PET-OMat-S (machine-learned potential) run on CoIn4 (Pm-3m) finished: wavenumber of the lowest-lying optical phonon at the Brillouin zone centre (negative if imaginary) = 31.87 cm-1
DFT (r2SCAN) run on AgInPbS3 (Cm) finished: computed electronic band gap = 1.8 eV
DFT (r2SCAN) run on barium acetylide (C2/m) finished: ρ_calc = 3.817 g/cm³, mean nearest-neighbour (NN) spacing = 1.822 angstrom, lattice parameter a = 8.088 angstrom, cell length b = 4.401 angstrom, lattice parameter c = 8.304 angstrom, β (conventional cell) = 108.2 degrees [observed: BaC2 (I4/mmm): density 3.9 g/cm³ (X-ray density)]
DFT-PBEsol run on CdSb2 (I4122) (remark: without LO-TO splitting) finished: highest-frequency Γ mode without LO–TO splitting = 171 cm-1
DFT (r2SCAN) run on CsF6Ge2Na (Pm) finished: formation energy = -2.6 eV per atom
hybrid DFT (HSE06) run on Ga3InP4 (R3m), keeping the InGa3As4 lattice finished: computed lowest direct bandgap = 1.226 eV
r2SCAN+SOC run on NiAs-type IrSn (P63/mmc), +1% biaxial strain in the (11-20) plane finished: computed electronic band gap = 0.0 eV
DFT-PBEsol run on CHfNTi3 (Amm2) (remark: without LO-TO splitting) finished: highest-frequency Γ mode without LO–TO splitting = 681 cm-1
DFT (r2SCAN) run on Mg2SeTe3Zn2 (R3m), uniaxially strained by -2% along [11-20] (remark: without LO-TO splitting) finished: highest-frequency Γ mode without LO–TO splitting = 295 cm-1
WC run on Al3BaZn (I-4m2) finished: computed electronic band gap = 0.0 eV
DFT-PBEsol run on AsCuNa2 (Cmcm), uniaxially strained by -1% along [001] finished: computed lowest direct bandgap = 0.675 eV
DFT-PBEsol run on Pd2Pt (P-3m1), +1% equibiaxial strain in (0001) finished: wavenumber of the lowest-lying optical phonon at the Brillouin zone centre (negative if imaginary) = 84.40 cm-1
hybrid DFT (HSE06) run on BaCuAl3 (I4mm) (remark: doubtful: it includes the strain energy of another functional's geometry) finished: formation energy = -0.2 eV per atom
PET-MAD-S 1.6 (machine-learned potential) run on CMo2N2Zr (P3m1) finished: formation energy = -0.6 eV per atom
DFT (r2SCAN) run on indium(III) nitride (P-6m2) finished: V/N = 13 Å^3/atom [observed: InN (P63mc): volume 15.39 Å³/atom (diffraction)]
PET-OMAD-S (machine-learned potential) run on SrGe4Se2S3 (Immm) (remark: without LO-TO splitting) finished: highest-frequency Γ mode without LO–TO splitting = 311 cm-1